Simulation summary

Si6C5Ge in Cm by PBE => volume 12.0 Å³ per atom
TaNbP2 in P-6m2, +1.5% biaxial strain in the (0001) plane by revPBE (remark: doubtful) => DOS within ~0.2 eV of EF 0.197 states/eV per atom
Ga4P2SbAs in Cm, +2.4% biaxial strain in the (001) plane by PBEsol => maximum first-shell bond length around phosphorus 2.462 Å, strain along the (001) plane normal -1.716 %
WMoSe4, sheet by PBEsol => cell parameter a 3.271 Å, lattice parameter b 5.667 Å, average nearest-neighbor distance ⟨dNN⟩ 2.520 Å, thickness d from the bottommost to the topmost atom 3.340 Å, shortest Se–X distance (X in the first shell) 2.519 Å, maximum first-shell bond length around selenium 2.524 Å
YGe2NbO8 in I-4 by PBEsol => calculated lowest direct bandgap 2.959 eV
CoO in I-4m2 by PBEsol => highest spin magnetic moment among all atomic sites 1.941 μ_B; vs expt.: CoO (Fm-3m): ordered moment 3.98 μB (for Co, at a low temperature)
YBiCr2O6 in R3 by PET-OMat-S (machine-learned potential) => bulk modulus B0 148 GPa
Zn2InAl3O8 in Cm by MACE-MPA-0+D3(BJ) (machine-learned potential) => volume 10.6 Å³ per atom
Si2As2O in Cmc21 by PBE => hole effective mass mh* harmonically averaged over directions 0.611 m_0
FeSnS3 in R3m by vdW-DF-C09 (remark: not the ground state) => E_form -0.52 eV/atom
Ba2RuSnO6 in Fm-3m, at 6 GPa by r2SCAN => cell parameter a 8.070 Å, density 7.462 g/cm3, average nearest-neighbor distance ⟨dNN⟩ 2.172 Å, average distance from the Ru site to its 6 nearest neighbors 1.996 Å
Ru4PtNi3 in P4/mmm by r2SCAN => calculated electronic band gap 0.00 eV
Co2PtSi6 in P-3m1 by SevenNet-0 (machine-learned potential) => E_form -0.48 eV/atom
GaTe, two-dimensional crystal, on the lattice of GaSe by PBEsol (remark: without LO-TO splitting) => ω_max(Γ) 311 cm⁻¹
V2O2Se in I41md, at 4.5 GPa by rSCAN => magnetization M 0.61 μB per atom
CaSrTi2O6 in Pmm2 by PBE => cell parameter a 3.878 Å, lattice parameter b 7.755 Å, c 4.078 Å, density 4.324 g/cm3, average nearest-neighbor distance ⟨dNN⟩ 2.013 Å, shortest O–X distance (X in the first shell) 1.807 Å
LiMn2N2F2 in Cm, +1% biaxial strain in the (001) plane, other dimensions held by PBE+U (remark: not the ground state) => highest spin magnetic moment among all atomic sites 4.099 μ_B
IrPdSi2 in Pmn21, -3% biaxial strain in the (001) plane by PET-MAD-S 1.6 (machine-learned potential) => E_strain 27.11 meV atom⁻¹, average in-plane stress (tensile positive) -10.53 GPa
WS2, two-dimensional crystal, +1% uniaxial strain in its plane, at right angles to a shortest lattice vector by PBE (remark: without LO-TO splitting) => ω_max(Γ) 426 cm⁻¹
frankdicksonite (BaF2) by GW (G0W0@PBE) => calculated electronic band gap 9.43 eV; vs expt.: band gap 10.6 eV (probably a direct gap, at 298 K, by two-photon absorption)
ordered In0.25Al0.75N in P3m1, at 4 GPa by GW (G0W0@PBE) => calculated electronic band gap 2.66 eV
ZrTi2Cr2N5 in R3m by r2SCAN (remark: doubtful: it includes the strain energy of another functional's geometry) => E_form -1.46 eV/atom
TiGe in F-43m by r2SCAN => E_form 0.35 eV/atom
SiNi3 in Pm-3m by r2SCAN => average Fermi velocity 1.725 10⁵ m/s
NaCl-type VH by LDA => volume 7.3 Å³ per atom
CoNiRuSi6 in Imm2 by PET-OMat-S (machine-learned potential) => E_form -0.38 eV/atom
Sr2FeMoO6 in Fm-3m by PBEsol => density 5.798 g/cm3, average nearest-neighbor distance ⟨dNN⟩ 2.103 Å, cell parameter a 7.855 Å, average distance from the Fe site to its 6 nearest neighbors 2.003 Å; vs expt.: a = 7.888 Å (double perovskite); Sr2FeMoO6 (double perovskite, P4/mmm): density 5714 kg/m³
GeO2 in C2/c by mBJ => calculated lowest direct bandgap 5.690 eV; vs expt.: GeO2 (rutile, P42/mnm): band gap 4.68 eV
Ag3Bi2SbSe6 in P-3m1 by r2SCAN => volume 24.5 Å³ per atom
CsW2CrO7 in P21 by r2SCAN => magnetization M 0.44 μB per atom
PbZrO2Se in P4/mmm, at 12 GPa by r2SCAN => volume 17.3 Å³ per atom
ordered LiCl0.75Br0.25 in R-3m by PBE => cell parameter a 3.713 Å, c 36.34 Å, density 2.456 g/cm3, average nearest-neighbor distance ⟨dNN⟩ 2.611 Å, shortest Li–X distance (X in the first shell) 2.596 Å, maximum first-shell bond length around lithium 2.694 Å